DFT results

r2SCAN run on IrCuF6 (P-1) (remark: without LO-TO splitting) finished: highest zone-center phonon frequency = 583 cm⁻¹
r2SCAN run on WTeO6 (R-3) (remark: without LO-TO splitting) finished: highest zone-center phonon frequency = 974 cm⁻¹
r2SCAN+rVV10 run on AuSO4 (Pbca) (remark: without LO-TO splitting) finished: highest zone-center phonon frequency = 1329 cm⁻¹
r2SCAN run on hexagonal perovskite Ta4Ba5O15 (remark: without LO-TO splitting) finished: highest zone-center phonon frequency = 863 cm⁻¹
r2SCAN run on Cr4NiZnS8 (F-43m) (remark: without LO-TO splitting) finished: highest zone-center phonon frequency = 390 cm⁻¹
r2SCAN run on TiSc3Ag3S8 (R-3m) (remark: has imaginary modes; without LO-TO splitting) finished: highest zone-center phonon frequency = 326 cm⁻¹
r2SCAN+rVV10 run on C12H6KN4O2S (P21/m) (remark: has imaginary modes; without LO-TO splitting) finished: highest zone-center phonon frequency = 3204 cm⁻¹
r2SCAN+rVV10 run on OsY4Br4 (C2/c) (remark: without LO-TO splitting) finished: highest zone-center phonon frequency = 221 cm⁻¹
r2SCAN+rVV10 run on AcNaPo2 (R-3m) (remark: without LO-TO splitting) finished: highest zone-center phonon frequency = 137 cm⁻¹
r2SCAN run on Bi2Pt4Ti3Sb2 (I-42m) (remark: without LO-TO splitting) finished: highest zone-center phonon frequency = 263 cm⁻¹
r2SCAN run on Ni9Ti2Zr (R-3m) (remark: without LO-TO splitting) finished: highest zone-center phonon frequency = 292 cm⁻¹
r2SCAN+rVV10 run on CH3NH3F (R3m) (remark: without LO-TO splitting) finished: highest zone-center phonon frequency = 3125 cm⁻¹
r2SCAN run on Ba9Ge4O (I4/m) (remark: without LO-TO splitting) finished: highest zone-center phonon frequency = 224 cm⁻¹
r2SCAN run on AuCrSe4 (P2/m) (remark: without LO-TO splitting) finished: highest zone-center phonon frequency = 268 cm⁻¹
r2SCAN run on FeAsP (P21/c) (remark: without LO-TO splitting) finished: highest zone-center phonon frequency = 430 cm⁻¹
r2SCAN+rVV10 run on PtBa5Se4 (I4/mmm) (remark: without LO-TO splitting) finished: highest zone-center phonon frequency = 154 cm⁻¹
r2SCAN+U run on VCaP4O12 (C2/c) (remark: without LO-TO splitting) finished: highest zone-center phonon frequency = 1337 cm⁻¹
r2SCAN run on K4P2O7 (P63/mmc) (remark: has imaginary modes; without LO-TO splitting) finished: highest zone-center phonon frequency = 1116 cm⁻¹
r2SCAN run on PdFeOTe (P4/nmm) (remark: without LO-TO splitting) finished: highest zone-center phonon frequency = 533 cm⁻¹
r2SCAN+rVV10 run on SmSI-type HfNCl (remark: without LO-TO splitting) finished: highest zone-center phonon frequency = 635 cm⁻¹ [experiment: highest zone-centre phonon = 633 cm⁻¹ (Raman spectroscopy)]
r2SCAN run on K2SbB3O8 (P21/c) (remark: without LO-TO splitting) finished: highest zone-center phonon frequency = 1390 cm⁻¹
r2SCAN run on K5Nb(CN)8 (I-4) (remark: has imaginary modes; without LO-TO splitting) finished: highest zone-center phonon frequency = 2150 cm⁻¹
r2SCAN+rVV10 run on Ca6S5 (C2/m) (remark: without LO-TO splitting) finished: highest zone-center phonon frequency = 271 cm⁻¹
r2SCAN run on orthorhombic Cu2BaS2 (remark: without LO-TO splitting) finished: highest zone-center phonon frequency = 295 cm⁻¹